First-principles data

r2SCAN run on Hf₂TiWAlN₅ in Imm2, under uniaxial strain of -2% in the [010] direction finished: cell volume per atom = 10.1 Å^3/atom
PET-OMat-S (machine-learned potential) run on ZnInGaSe3Te in P1, P1 order with 50% unlike pairs finished: cell volume per atom = 28.7 Å^3/atom
rev-vdW-DF2 run on VTaSSe₃ in P3m1 finished: cell volume per atom = 20.1 Å^3/atom
r2SCAN run on Cs2HfO3 in P21/c finished: cell volume per atom = 25.8 Å^3/atom
r2SCAN run on RbTe in P6̄2m, at p = 2 GPa finished: cell volume per atom = 43.1 Å^3/atom
PET-OMAD-S (machine-learned potential) run on Hf2V3Rh in R-3m, +0.5% biaxial strain in the (0001) plane finished: cell volume per atom = 15.8 Å^3/atom
MACE-MPA-0 (machine-learned potential) run on CrTa₁₁ in Cmmm, (001)-plane biaxial strain: +0.8% finished: cell volume per atom = 17.7 Å^3/atom
rVV10 run on PtTi₂Se₆ in C2/m, at p = 6 GPa finished: cell volume per atom = 20.6 Å^3/atom
rev-vdW-DF2 run on InGa7Te2Se6 in P3m1 finished: cell volume per atom = 27.0 Å^3/atom
PBEsol run on NiPd5Si3 in I-4m2 finished: cell volume per atom = 14.6 Å^3/atom
PBEsol run on Cs4CdZnGe2 in C2/m, +1.5% biaxial strain in the (001) plane finished: cell volume per atom = 38.7 Å^3/atom
rev-vdW-DF2 run on Ti₂N₂BrI in Pmm2 finished: cell volume per atom = 19.6 Å^3/atom
HSE12 run on Gd₄Rb₃CsO₈ in R3̄m finished: cell volume per atom = 18.1 Å^3/atom
rVV10 run on Sc4SSeTe4 in Cm finished: cell volume per atom = 28.2 Å^3/atom
PBEsol run on Ga₅Zn in Cmmm finished: cell volume per atom = 17.1 Å^3/atom
r2SCAN run on FeB-type zirconium monogermanide finished: cell volume per atom = 18.8 Å^3/atom
rVV10 run on ReSnS₂Se₂ in C2/m (remark: doubtful: it relaxed to a cell whose proportions differ from the given one's by over 8%) finished: cell volume per atom = 23.3 Å^3/atom
PBEsol run on Ga4Al3NP6 in R3m finished: cell volume per atom = 18.8 Å^3/atom
r2SCAN+rVV10 run on Mn₆SiGeC₂ in I4̄2m, (001)-plane biaxial strain: +2% finished: cell volume per atom = 11.7 Å^3/atom
MEAM (force field) run on AlNi₂Ti in Fm3̄m finished: cell volume per atom = 12.2 Å^3/atom
PET-OMAD-S (machine-learned potential) run on Y3NbO7 in Cmcm finished: cell volume per atom = 12.8 Å^3/atom
AM05 run on CsTe in P6̄2m, at p = 0.5 GPa finished: cell volume per atom = 51.1 Å^3/atom
BEEF-vdW run on TlCuSe₂ in P4̄m2 finished: cell volume per atom = 27.6 Å^3/atom [experiment: TlCuSe2 (I-42d): volume = 24.81 Å³/atom (diffraction)]
PET-OMat-S (machine-learned potential) run on CdCu₇ in Fm3̄m, under uniaxial strain of +1.5% in the [001] direction finished: cell volume per atom = 13.0 Å^3/atom
PBEsol run on CdSe (cadmium selenide) in Fm3̄m, under uniaxial strain of +1.5% in the [001] direction finished: cell volume per atom = 22.3 Å^3/atom [experiment: unstrained CdSe (P63mc): volume = 28.05 Å³/atom (diffraction)]
PET-OMat-S (machine-learned potential) run on Zn₄MgSSe₄ in I4̄m2 finished: cell volume per atom = 23.5 Å^3/atom
PBEsol run on Fe₄LuBaO₇ in I4̄ finished: cell volume per atom = 13.1 Å^3/atom
mBEEF run on CuSbTe2 in Amm2 finished: cell volume per atom = 24.3 Å^3/atom
r2SCAN run on Li₂CN₂ (lithium cyanamide) in I4/mmm finished: cell volume per atom = 11.7 Å^3/atom [experiment: volume = 11.78 Å³/atom (diffraction)]
PBEsol run on WTeO₆ in Cmmm finished: cell volume per atom = 14.8 Å^3/atom
r2SCAN run on InNi₂Cu₂Zr in P4̄m2 finished: cell volume per atom = 14.0 Å^3/atom
PET-OMat-S (machine-learned potential) run on stannite MnCu₂GeSe₄ finished: cell volume per atom = 22.8 Å^3/atom